Calculated properties

Compound & Symmetry & System & Theory & Remark & Average volume per atom [Å³ per atom] & lab value \\
\hline
ordered Al₀.₅In₀.₅N & #115 & - & PET-OMat-S (machine-learned potential) & - & 13.1 & - \\
ZrNbGe₂Sb₂ & #99 & - & HSE12 & - & 19.7 & - \\
D022 VNi₃ & - & - & r2SCAN+rVV10 & - & 10.8 & volume 11.14 Å³/atom (diffraction) \\
MgInAlTe₄ & #82 & -1% strain applied along the [100] axis & r2SCAN & - & 34.2 & - \\
LiAuH₂ & #166 & -2% strain applied along the [11-20] axis & PBEsol0 & - & 10.2 & - \\
Mg₂ZnCu₃ & #166 & - & LDA & - & 13.8 & - \\
Ba2IrCu & R3m & at 2 GPa & r2SCAN+D3(BJ) & - & 31.5 & - \\
D022 NbAl3 & I4/mmm & - & LDA & - & 15.3 & - \\
zinc blende cadmium selenide & #216 & -3% biaxial strain parallel to (110) & r2SCAN & - & 28.0 & unstrained CdSe (P63mc): volume 28.05 Å³/atom (diffraction) \\
InGa5Sb6 & P3m1 & - & revPBE0 & - & 30.3 & - \\
ZrPt₂SSe₅ & #156 & - & GFN1-xTB (tight binding) & doubtful: it relaxed to a cell whose proportions differ from the given one's by over 8% & 19.8 & - \\
SrIn₂ & #129 & - & LDA & - & 29.1 & - \\
FeNiSi2 & P4/mmm & - & MACE-MPA-0 (machine-learned potential) & - & 10.6 & - \\
PbGaAlS₄ & #125 & - & MACE-MPA-0 (machine-learned potential) & - & 24.0 & - \\
MgScCu₂ & #225 & - & rSCAN & - & 15.9 & - \\
RhPt₂Sn₂ & #164 & - & AM05 & - & 18.7 & - \\
K₂SCl₄I₂ & #87 & - & r2SCAN & - & 31.2 & - \\
Na2LiVS2Se2 & P2 & - & vdW-DF2 & - & 36.6 & - \\
ordered In₀.₆Al₀.₄As & #119 & - & r2SCAN+D4 & - & 25.8 & - \\
NaLi3Be2S4 & Cm & - & optPBE-vdW & - & 15.9 & - \\
TiZrIn & #194 & - & PET-OMat-S (machine-learned potential) & - & 20.6 & - \\
YAuC₂ & #38 & - & MACE-MPA-0 (machine-learned potential) & - & 14.6 & - \\
scheelite-type zirconium germanate & - & -0.8% biaxial strain parallel to (100) & LDA & - & 10.2 & unstrained ZrGeO4 (I41/a): volume 10.41 Å³/atom (diffraction) \\
Rb₂Li₂HfSe₄ & #21 & - & vdW-DF2 & - & 31.5 & - \\